Computed values

r²SCAN run on ordered Cd₀.₆Zn₀.₄Se (space group Cm, #8) finished: formation energy = -0.78 eV per atom
SG4 run on TiSiGe (space group Pm) finished: volume = 14.7 Å³ per atom
PBEsol run on cubic Sc₃In finished: lattice constant a = 4.462 Å [experiment: a = 4.46 Å]
r²SCAN run on Ag9In2Ga (space group P4/mmm), neutral Ag vacancy (site 4 of 4), 24-atom cell finished: mean outward shift of the defect site's first shell of neighbours = -0.046 Å, largest shift of a host atom = 0.128 Å